First-principles data

Calculations on cubic FeTi in Pm-3m with DFT-PBE yield a mean Fermi speed of 4.206 10⁵ m/s. With DFT-PBEsol, we obtain for calcite-type BO3V a volume per atom of 8.8 Å³ per atom. As measured, it has a volume of 8.64 Å³/atom (diffraction). With PET-OMat-S (machine-learned potential), we obtain for hexagonal CTi in P6_3mc a volume per atom of 12.0 Å³ per atom. As measured, CTi (Fm-3m) has a volume of 10.13 Å³/atom (diffraction). With GFN1-xTB (tight binding), we obtain for orthorhombic AlAs6Ga5 in C222 (+2% equibiaxial strain in (001)) a volume per atom of 24.1 Å³ per atom. With DFT (LDA), we obtain for tetragonal CoMn2Pd in P4/mmm a mean density of states in a window of roughly ±0.2 eV centred on EF of 0.745 states/eV per atom, a mean Fermi speed of 2.914 10⁵ m/s, a spin polarisation near the Fermi level of 36.46 % and a maximum atom-resolved spin moment of 3.237 μB. Calculations on trigonal O2Ti in P3_221 (+1.6% equibiaxial strain in (0001)) with PET-OMAD-S (machine-learned potential) (remark: without LO-TO splitting) yield a top zone-centre optical mode of 956 cm-1. In experiments on unstrained O2Ti (rutile, P42/mnm), the highest zone-centre phonon is 826 cm⁻¹ (Raman). With PET-MAD-S 1.6 (machine-learned potential), we obtain for epsilon-Ag3Sn in Pmmn (+3% equibiaxial strain in (010)) a strain energy of 9.059 meV/atom and an average in-plane stress (tensile positive) of 2.528 GPa. With DFT-PBEsol, we obtain for hexagonal Ce3Cl3O6Ta in P6_3/m (+1.6% equibiaxial strain in (0001)) a cell parameter a of 9.308 angstrom, a length of lattice vector c of 5.300 angstrom, a density ρ of 6.712 g/cm³, a ⟨dNN⟩ of 2.299 angstrom, a shortest Ce nearest-neighbour distance of 2.312 angstrom and a longest center-to-vertex distance in the Ce coordination polyhedron of 2.615 angstrom. Measurements on unstrained Ce3Cl3O6Ta (P63/m) find a = 9.317, c = 5.356 Å (diffraction). With DFT-r2SCAN, we obtain for L12 AuPd3 (+2% equibiaxial strain in (110)) a lowest zone-center optical phonon frequency (negative if imaginary) of 110.4 cm-1. Calculations on orthorhombic KLaO6Ru2 in Amm2 (+1.5% equibiaxial strain in (001)) with DFT-PBEsol (remark: without LO-TO splitting) yield a top zone-centre optical mode of 736 cm-1. Calculations on cubic perovskite CsF3Hg in Pm-3m with DFT-PBE yield a volume per atom of 20.4 Å³ per atom. Measurements on it find a volume of 19.09 Å³/atom (diffraction). Calculations on ScBN2 in Pmmn (on the lattice of InBN2) with DFT-PBE yield a ⟨dNN⟩ of 1.632 angstrom and a mean Sc-site bond distance (CN = 3) of 2.016 angstrom.